Simulation summary

Ti6NbAl5 (P2/m), at 16 GPa by BLYP -> calculated E_gap 0.00 eV
Gd4BiSbO4 (P4/mmm) by GGA-PBEsol -> cell volume per atom 19.9 Å³/atom
alpha-quartz SiO2 (P3221), [0001]–[11-20] shear strain: +3% by GLLB-SC (remark: doubtful: the differences between the cells may be largely numerical noise or rounding) -> m_e* 0.55 m_e; vs observed: SiO2 (amorphous): electron mass = 0.5 m_e (film, tunnelling effective mass, thermally grown thin oxide, Fowler-Nordheim tunnelling)
copper tin antimonide (CuSn2Sb3) (Cm) by LDA -> density of electronic states g(E) within roughly 0.4 eV on either side of the Fermi level 0.216 states/eV per atom
C40 CrSi2, -0.5% uniaxial deformation along [0001] by SevenNet-l3i5 (machine-learned potential) (remark: without LO-TO splitting) -> highest phonon wavenumber at q = 0 (without LO–TO splitting) 394 cm⁻¹; vs observed: unstrained CrSi2 (P6422): highest zone-centre phonon = 456 cm⁻¹ (single crystal, 295 K, circularly polarised Raman)
AgAlO2 (Pna21), +0.5% uniaxial strain along [010] by r²SCAN -> cell volume per atom 12.7 Å³/atom; vs observed: unstrained AgAlO2 (Pna21): volume = 12.73 Å³/atom (diffraction)
Zn2GaMg intermetallic (Pmma), under uniaxial strain of +2% in the [001] direction, other dimensions fixed by r²SCAN -> density of electronic states g(E) within roughly 0.2 eV on either side of the Fermi level 0.302 states/eV per atom, strain-induced change in total energy 2.366 meV/atom, uniaxial tensile stress (negative in compression) 2.388 GPa
In2Al5As4Sb3 (R3m) by HSE06 -> calculated E_gap 0.38 eV
NiZn2Al intermetallic (P63/mmc) by r²SCAN -> density of electronic states g(E) within roughly 0.2 eV on either side of the Fermi level 0.240 states/eV per atom
Ti7Sn (I4/mmm) by GGA-PBEsol -> density of electronic states g(E) within roughly 0.2 eV on either side of the Fermi level 1.451 states/eV per atom, spin polarization near the Fermi level -1.74 %, shear modulus (VRH average) 25.21 GPa, polycrystalline Young's modulus (Hill) 70.33 GPa, elastic stiffness constant C11 151.8 GPa, elastic stiffness constant C12 79.25 GPa
hafnium zirconium iron arsenide (Hf4Zr2FeAs2) (Amm2) by HSE12 -> cell volume per atom 18.9 Å³/atom
GeBi2Se2Te2 (R-3m) by PET-OMAD-S (machine-learned potential) (remark: doubtful: it relaxed to a cell whose proportions differ from the given one's by over 8%) -> heat of formation -0.06 eV/atom